As measured, unstrained AlAs (zinc blende, F-43m) has a highest zone-centre phonon of 363 cm⁻¹ (Raman). We ran GFN1-xTB (tight binding) on NiAs-type AlAs [P63/mmc] (-1.2% biaxial strain in the (0001) plane) (remark: doubtful: it relaxed to a cell whose proportions differ from the given one's by over 8%; without LO-TO splitting) and found that its highest zone-center phonon frequency is 288 cm-1.
When trigonal HfSeTe [P3m1] (at 3 gigapascals) is calculated with rMS-RPBEl, the density of states within about 0.2 eV of the Fermi level is 0.204 states/eV per atom and the mean Fermi velocity is 3.929 10⁵ m/s.